Calculated properties

AlSiY [Cmcm] by PBEsol => volume per atom 21 Å³/atom [observed: volume 19.57 Å³/atom (diffraction)]
Ag2CaSe2 [P-3m1] by PET-MAD-S 1.6 (machine-learned potential) => incompressibility 55 GPa